DFT results

SevenNet-l3i5 (machine-learned potential) gives Ba₂Mg₂TeSe₃ [Pm, No. 6] an average volume per atom of 30.4 Å3/atom. DFT (LDA) gives B19 TiAu [Pmma, No. 51] ((100) in-plane biaxial strain of -2%) (remark: doubtful) an average volume per atom of 15.4 Å3/atom. Measurements on unstrained TiAu (Pm-3m) find a volume of 17.23 Å³/atom (diffraction). DFT (r2SCAN) predicts that PtCdAg₂ [P4mm, No. 99] has an average volume per atom of 17.2 Å3/atom. PBEsol+D3(BJ) predicts that CsH₂I [Pmmn, No. 59] has an average volume per atom of 26.8 Å3/atom. DFT (PBEsol) gives SiTe₂ [I4̄2d, No. 122] (-0.8% uniaxial strain parallel to [001]) an average volume per atom of 32.4 Å3/atom. MACE-MPA-0 (machine-learned potential) predicts that zircon ScVO₄ (under 6 GPa) has an average volume per atom of 11.8 Å3/atom. As measured, ScVO4 (I41/amd) at ambient pressure has a volume of 11.72 Å³/atom (diffraction). hybrid DFT (HSE06) gives Y₃ZnCd₂In₆ [C2/m, No. 12] an average volume per atom of 23.6 Å3/atom. HISS predicts that Sn₂SiGe₂ [R3m, No. 160] (under 2 GPa) has an average volume per atom of 25.7 Å3/atom.